1. Sc2TeS2 in #166: DFT (r2SCAN) net magnetic moment μ 0.00 μB/atom
2. magnesium zinc beryllium telluride MgZn2Be2Te5 in #5: hybrid DFT (HSE06) theoretical Eg^dir 3.25 eV
3. Ho2ScHfRe6Os2 in #156, (10-11) slab: DFT (r2SCAN) surface energy 2.62 J/m^2
4. ordered Sn0.5Ge0.5Se in #26: hybrid DFT (HSE06) theoretical band gap 1.13 eV
5. NaLa6O9 in R-3m: DFT (r2SCAN) formation energy -3.38 eV per atom
6. bismuth tungsten oxide BiW2O7 in #13: DFT (r2SCAN) net magnetic moment μ 0.00 μB/atom
7. BaMn3Co8Si3P2 in #123: DFT (r2SCAN) modulus of rigidity 85 GPa, Young's modulus E 211 GPa
8. KMg2V4Si8O24 in #12, point defect Vac_O (q = 0), at the O-rich extreme: DFT (r2SCAN) formation energy 5.55 eV
9. lutetium zirconium arsenide LuZr2As3 in #166: DFT (r2SCAN) modulus of rigidity 69 GPa, Young's modulus E 172 GPa
10. thallium zinc tantalum oxide Tl3Zn2Ta3O14 in #166: r2SCAN+rVV10 formation energy -2.05 eV per atom
11. vanadium tungsten chromium arsenide V2WCr2As4 in #12: DFT (PBEsol) formation energy -0.37 eV per atom
12. Co2WAl in Fm-3m: DFT (r2SCAN) bulk modulus B 234 GPa
13. BaLaMgSbO6 in #7, (110) slab: DFT (r2SCAN) (remark: may be polar) surface energy 1.33 J/m^2
14. BiVWO7 in P-1: G₀W₀@r2SCAN theoretical fundamental band gap from G₀W₀ 3.27 eV
15. actinium iridium silicide AcIr2Si2 in #14, (011) slab: DFT (r2SCAN) surface energy 1.41 J/m^2
16. palladium telluride Pd3Te2 in #155: DFT (r2SCAN) ρ_calc 8.86 g/cm³, signed distance to the hull of all other phases (positive above) -65 meV atom⁻¹, crystal binding energy relative to isolated atoms 3.77 eV per atom, DOS(EF) 0.33 per eV per atom; vs lab value: Pd3Te2 (Rh3Te2 type, Cmcm): density 9.87 g/cm³ (X-ray density, X-ray diffraction)
17. TaNClF in #12: r2SCAN+rVV10 cell volume per atom 19.2 Å^3/atom
18. MoO3 (molybdic anhydride) in #4, (001) slab, on: anion: DFT (r2SCAN) anion-site hydrogen adsorption energy ΔE_ads -1.03 eV
19. magnesium niobium oxide Mg5Nb4O15 in #1, (001) slab: DFT (r2SCAN) surface energy 0.91 J/m^2
20. Rh2Ge3Te3 in #148: r2SCAN+rVV10 modulus of rigidity 63 GPa, Young's modulus E 156 GPa
21. nickel aluminum silicide Ni3Al2Si3 in #160: DFT (r2SCAN) ρ_calc 5.04 g/cm³, signed distance to the hull of all other phases (positive above) 43 meV atom⁻¹, crystal binding energy relative to isolated atoms 4.88 eV per atom, DOS(EF) 0.17 per eV per atom
22. intermetallic ScIr7 in #225, isolated Cu solute atom: DFT (r2SCAN) solution energy of Cu 0.22 eV, Cu solution enthalpy at saturation 0.22 eV, relaxation volume of the Cu solute -4.4 Å³, ΔH_sol(saturation) − ΔH_sol(elemental reference) 0.00 eV
23. GaAsO4 in P21/c, no spin: r2SCAN+rVV10 cell volume per atom 11.8 Å^3/atom; vs lab value: GaAsO4 (P3121): volume 13.61 Å³/atom (173 K, diffraction)
24. Y3CoSi3I in #160: DFT (r2SCAN) maximum atomic magnetic moment μ_max 1.01 Bohr magnetons, Js 0.00 T, magnitude of the spin polarisation of the Fermi-level density of states 0.00 %, lowest energy among non-FM spin configurations, referenced to FM -20 meV per magnetic atom